DFT results

Task: estimate the MACE-MPA-0 (machine-learned potential) result for Hf3O5 [C2/c].
Answer: wavenumber of the lowest-lying optical phonon at the Brillouin zone centre (negative if imaginary) -132.0 cm-1

Task: estimate the hybrid DFT (HSE06) result for NbOCl2 [C2/m].
Answer: calculated band gap Eg 1.67 eV

Q: What does WC give for D0a TaNi3 (biaxially strained by -1.5% in the (001) plane)?
A: The calculated band gap Eg is 0.00 eV.

Task: estimate the DFT (r2SCAN) result for KHf2PbS6 [C2/c].
Answer: formation energy per atom -1.36 eV atom⁻¹

Q: What does optPBE-vdW give for Ag2InBS4 [I-4]?
A: The electron band mass is 0.17 m_0.

Task: estimate the DFT (r2SCAN) result for Hf2TiCrN4 [Imma].
Answer: net magnetization 0.26 Bohr magnetons per atom

Task: estimate the DFT-PBEsol result for HfFeGa2 [Cmcm].
Answer: formation energy per atom -0.39 eV atom⁻¹

Q: What does DFT (r2SCAN) give for Cd3GeO4 [P1] (at the lattice parameters of Hg3GeO4)?
A: The absorption edge at α = 10 μm⁻¹ is 2.354 eV, the reflectivity at 589 nm is 21.06 %, the optical constant n at 589 nm is 2.689, the imaginary part of the refractive index at 589 nm is 0.131, the optical constant n at 193 nm is 1.562 and the imaginary part of the refractive index at 193 nm is 0.735.

Task: estimate the DFT-PBEsol result for Y4HfZr3O14 [R-3m] (at the lattice parameters of Y4HfTi3O14).
Answer: calculated direct band gap 2.560 eV

Q: What does PET-OMAD-S (machine-learned potential) give for La2AgHg [Fm-3m]?
A: The formation energy per atom is -0.50 eV atom⁻¹.

Q: What does DFT (LDA) give for chalcopyrite AgGaTe2 (biaxially strained by +1% in the (001) plane)?
A: The calculated direct band gap is 0.186 eV.
Experiment gives unstrained AgGaTe2 (I-42d) a band gap of 1.15 eV.

Task: estimate the rev-vdW-DF2 result for BeCu2GeS4 [I-4] (biaxially strained by -1.5% in the (001) plane).
Answer: absorption edge at α = 10 μm⁻¹ 1.639 eV, reflectivity at 589 nm 27.76 %, optical constant n at 589 nm 2.760, imaginary part of the refractive index at 589 nm 1.070, optical constant n at 193 nm 2.573 and imaginary part of the refractive index at 193 nm 1.649